Computed values

| crystal | symmetry | case | observed | theory | V/N [Å^3/atom] |
|---|---|---|---|---|---|
| ordered YTe$_{0.5}$S$_{0.5}$ | R3m | - | - | HSE | 25 |
| PbSnO$_{3}$ (lead metastannate) | R$\bar{3}$ | pressurized to 9 GPa | PbSnO3 (Fd-3m) at ambient pressure: volume 15.39 Å³/atom (diffraction) | DFT-LDA | 14 |